Computed values

PBEsol predicts that InAlP2 (space group P-4m2) (+3% uniaxial strain along [001], other dimensions held) has a theoretical direct gap E$_{g}$,dir of 1.437 eV. Experiment gives In0.5Al0.5P (zincblende random alloy, F-43m) a smallest direct gap of 2.6 eV (film, low-temperature optical absorption).
r²SCAN predicts that orthorhombic PbSi$_{2}$Ge$_{3}$ (space group F222) has a volume of 24.3 Å³ per atom.
PBEsol predicts that NbWCo3 (space group Cc) has a crystal density of 11.95 g/cc, an average nearest-neighbor distance of 2.371 Å, a lattice parameter a of 5.240 Å, a unit cell dimension b of 8.200 Å, a unit cell dimension c of 6.419 Å and a cell angle beta (conventional cell) of 113.9 deg.
PBEsol predicts that tetragonal Ti$_{2}$RuCu (space group P4/mmm) has a ΔH$_{f}$ of -0.40 eV per atom.
r2SCAN+D3(BJ) predicts that monoclinic SnAg$_{2}$SbSe$_{4}$ (space group P2/m) has a N(E) within ~0.2 eV of E$_{F}$ of 0.210 states/eV per atom.
PBEsol gives cubic AuNi$_{3}$Se (space group Pm$\bar{3}$m) a lowest optical phonon frequency at Γ (imaginary shown as negative) of -161.7 1/cm.
PBEsol predicts that tetragonal Al$_{2}$HgPo$_{4}$ (space group I$\bar{4}$) ((001) biaxial strain, ε = +2%) has a volume of 34.9 Å³ per atom.
r²SCAN predicts that Fe6BP2 (space group P-62m) (spins ferromagnetic) has a ΔH$_{f}$ of -0.28 eV per atom.
PBEsol predicts that hexagonal Al$_{5}$Cr (space group P$\bar{6}$2m) has a crystal density of 3.532 g/cc, an average nearest-neighbor distance of 2.669 Å, a lattice parameter a of 4.740 Å, a unit cell dimension c of 4.516 Å and a Cr-site bond length averaged over the 12 nearest neighbours of 2.726 Å.
RPA@r2SCAN gives KNaTlPO4 (space group I-4) a ΔH$_{f}$ of -2.11 eV per atom.
r2SCAN+D3(BJ) predicts that ZrPt2Se6 (space group C2/m) has a Zr-site bond length averaged over the 6 nearest neighbours of 2.684 Å.
CHGNet 0.3.0 (machine-learned potential) gives a 2D form of Ga4TeSeS2 (+1.5% uniaxial strain along the shortest lattice vector) an elastic strain energy of 0.563 meV/atom and a uniaxial stress (tension positive) of 0.361 N/m.